| formula | space group | theory | remark | result | experimental value |
|---|---|---|---|---|---|
| Cr₅Si₃B | P6₃/mcm, #193 | PBE | - | largest atomic moment 0.63 μB; magnetisation 0.37 T; size of the spin polarisation at Fermi level 7 %; lead of parallel spins over the best other order 8 meV per magnetic atom | - |
| Cs₃CrF₅ | P4/mbm, #127 | r2SCAN | the magnetic order is undecided | largest atomic moment 3.07 μB; magnetisation 0.24 T; lead of parallel spins over the best other order 0.0 meV per magnetic atom | - |
| Zr2Mo2I5Cl9 | P1 | r²SCAN+U | - | largest atomic moment 2.16 μB; magnetisation 0.00 T; lead of parallel spins over the best other order -101.9 meV per magnetic atom | - |
| brownmillerite-type Sr₂MnAlO₅ | - | HSE06 | - | largest atomic moment 3.26 μB; magnetisation 0.00 T; lead of parallel spins over the best other order -56 meV per magnetic atom | - |
| RbMnO₂ | P2₁/m, #11 | r²SCAN+rVV10 | - | largest atomic moment 3.13 μB; magnetisation 0.00 T; lead of parallel spins over the best other order -84.6 meV per magnetic atom | - |
| Y₁₂Fe₂Cu₂Ag₃ | Immm, #71 | r2SCAN | the magnetic order is undecided | largest atomic moment 2.08 μB; magnetisation 0.00 T; size of the spin polarisation at Fermi level 0.0 %; lead of parallel spins over the best other order -1.7 meV per magnetic atom | - |
| SrCaRe2O6 | Pmn21 | r2SCAN | - | largest atomic moment 1.20 μB; magnetisation 0.00 T; lead of parallel spins over the best other order -403 meV per magnetic atom | - |
| LaFe₂AsF₄ | C2, #5 | r²SCAN+U | - | largest atomic moment 3.19 μB; magnetisation 0.00 T; lead of parallel spins over the best other order -72 meV per magnetic atom | - |
| CdPdF₄ | P2₁/c, #14 | r2SCAN | - | largest atomic moment 1.39 μB; magnetisation 0.00 T; lead of parallel spins over the best other order -38 meV per magnetic atom | - |
| Fe₂SiO₄F | P1̄, #2 | r²SCAN+U | - | largest atomic moment 4.04 μB; magnetisation 0.00 T; lead of parallel spins over the best other order -40 meV per magnetic atom | - |
| CuF2 | Pna21 | r2SCAN | - | largest atomic moment 0.74 μB; magnetisation 0.00 T; lead of parallel spins over the best other order -25 meV per magnetic atom | CuF2 (monoclinic distorted rutile, P21/c): ordered moment = 0.75 μB (for Cu, neutron powder diffraction) |
| Dy₂CoTiO₆ | P2₁/c, #14 | r2SCAN | 4f moments left out | largest atomic moment 2.54 μB; magnetisation 0.00 T; lead of parallel spins over the best other order -10 meV per magnetic atom | - |
| K₂CoO₃ | Cmcm, #63 | r²SCAN+U | - | largest atomic moment 2.85 μB; magnetisation 0.00 T; lead of parallel spins over the best other order -327 meV per magnetic atom | - |
| NiTeO3·H2O | Cmc21 | r²SCAN+U | - | largest atomic moment 1.71 μB; magnetisation 0.00 T; lead of parallel spins over the best other order -11 meV per magnetic atom | - |
| ThCr2Si2-type RbCo2Se2 | I4/mmm | r2SCAN | - | largest atomic moment 2.08 μB; magnetisation 0.00 T; lead of parallel spins over the best other order -8 meV per magnetic atom | ordered moment = 0.59 μB (single crystal, for Co, SQUID-VSM magnetisation) |
| Mn₂F₇ | C2, #5 | r²SCAN+U | the magnetic order is undecided | largest atomic moment 3.28 μB; magnetisation 0.11 T; lead of parallel spins over the best other order 0.0 meV per magnetic atom | - |